Calculated properties

DFT (PBEsol) gives the neutral Li vacancy (VLi) (site 1 of 2) in Li₂TaNbO₆ (R3) (40-atom simulation cell) a M_tot per cell of 0.999 μ_B and a highest spin magnetic moment among all atomic sites of 0.085 μ_B. DFT (PBE) gives the (100) surface of Zr2Ti2NbN5 (C2/m) (13.6 Å film) a density of states within about 0.2 eV of the Fermi energy of 0.480 states/eV per atom. r2SCAN meta-GGA gives a Ga-for-Sn substitution (GaSn) in vacancy-ordered double perovskite Rb₂SnCl₆ (1 in every 4 substituted) an a of 10.13 angstrom, a mean distance between the dopant and its 6 nearest neighbours of 2.362 angstrom and a relative variation of the volume per atom of -1.519 %. MACE-MPA-0 (machine-learned potential) gives FeCrSi2 (P21) an E_f of -0.38 eV atom⁻¹. DFT (PBE) predicts that the (110) face of L21 LuAu₂In (7.4 Å thin film) has a work function of 4.05 eV. DFT (PBEsol) predicts that Co₃Sn₂S₂ (R3̄m) has an E_f of -0.46 eV atom⁻¹. DFT (PBE) predicts that neutral antisite P on the Cu sublattice (PCu) in CuP₂ (P2₁/c) (24-atom simulation cell, P-rich chemical potentials) has a formation energy of 2.10 eV. HSE06@PBE gives a neutral Te vacancy (3-fold site) in rhombohedral Sb2Te3 (R-3m) (under +2% of biaxial strain in the (0001) plane, 35-atom cell) a calculated largest spacing between adjacent energy levels near the Fermi level of 0.281 eV and a calculated E_gap (HOMO-LUMO) of 0.281 eV. When undoped Sb2Te3 (tetradymite, R-3m) is measured, the band gap is 0.3 eV (298 K). r2SCAN meta-GGA gives Sb₃AlGa₂P₂As₄ (Cm) a calculated E_g of 0.00 eV. DFT (PBE) predicts that diamond cubic Si has a mean atomic volume of 20.5 Å3/atom. In the lab, Si (Fd-3m) shows a volume of 20.02 Å³/atom (300 K, diffraction). DFT (PBEsol) predicts that the (11-20) surface of Cs4CdAsP (R3m) (9.3 Å film) has a γ_surf of 0.23 J/m². PBE+D3(BJ) gives a sheet of CuNi₃I₈ (C2/m) (1 layer thick) an E_f of -0.32 eV atom⁻¹. r2SCAN meta-GGA gives neutral antisite Sc on the Ge sublattice (ScGe) (next to 4 Ga, 2 Ge, 4 Sc and 2 Zr) in ScZrGa₂Ge₂ (Amm2) (supercell size: 36 atoms, reference: pure elements) a formation energy of 0.14 eV. r2SCAN+D3(BJ) predicts that a sheet of WMoS₂Se₂ (Pm) (1 layer thick) (remark: doubtful) has an electron affinity of 4.36 eV. HSE03 predicts that Al₂Ga₂P₃As (Amm2) has a calculated E_g of 1.87 eV. DFT (PBE) predicts that PtNiAl2 (P21) (remark: doubtful) has a density of states within about 0.2 eV of the Fermi energy of 0.225 states/eV per atom. MACE-MPA-0 (machine-learned potential) predicts that the (11-20) surface of FeCo2Ni4 (R-3m) (4.9 Å film) has a γ_surf of 2.48 J/m². LDA (VWN) gives L12 VPt₃ (remark: doubtful) an average Fermi velocity of 2.376 10⁵ m/s. HSE06@PBE predicts that the (110) surface of zinc-blende InP (F-43m) (6.3 Å film) has a calculated E_g of 1.33 eV. Measurements on bulk InP (zincblende, F-43m) find a band gap of 1.34 eV (298 K, direct). DFT (PBE) gives Pd₃Mg₃Sn₂ (Pmm2) an a of 4.424 angstrom, a b-axis lattice constant of 6.257 angstrom and a cell parameter along the c axis of 5.333 angstrom. DFT (PBE) gives a sheet of CdFeBr4 a work function of 5.39 eV. MACE-MPA-0 (machine-learned potential) predicts that the neutral N vacancy (VN) (site 7 of 8) in ScB₇N₈ (Cm) (supercell size: 48 atoms, reference: pure elements) (remark: doubtful: it includes the strain energy of another functional's geometry) has a formation energy of 6.41 eV. DFT (PBEsol) predicts that Al substituting for Ge (site 1 of 2) in GeSi2N4 (Pm) (1 in 4) has a substitution energy of -1.00 eV. HSE06@PBE predicts that the (110) face of zinc-blende GaN (9.7 Å thin film) has an IP of 6.64 eV. Experiment gives GaN (P63mc) an ionisation energy of 7.5 eV (p-type; sum of electron affinity and band gap).